Simulation summary

Crystal & Space group & Case & Method & Average volume per atom [Å³ per atom] & measured \\
\hline
Mg$_2$Cd$_2$S$_3$Se & No. 160 & - & PET-OMat-S+D3(BJ) (machine-learned potential) & 24.6 & - \\
Zn$_3$CdMgSe$_5$ & No. 160 & - & SG4 & 24.2 & - \\
ZnCdTe$_2$ & No. 25 & - & Stillinger-Weber (force field) & 31.1 & - \\
La3YPd4O10 & Pm & - & DFT (r2SCAN) & 13.7 & - \\
N2O & Pnma & at 4 GPa & PET-OMAD-S+D3(BJ) (machine-learned potential) & 11.5 & - \\
Bi$_3$AgO$_6$ & No. 10 & - & hybrid DFT (HSE06) & 15.4 & - \\
Na$_2$Cs$_2$OAt$_2$ & No. 139 & - & DFT (r2SCAN) & 37.3 & - \\
9R-BaRuO3 & R-3m & +0.8% uniaxial strain along [0001] & HSE12s+SOC & 13.7 & unstrained BaRuO3 (R-3m): volume = 13.78 Å³/atom (diffraction) \\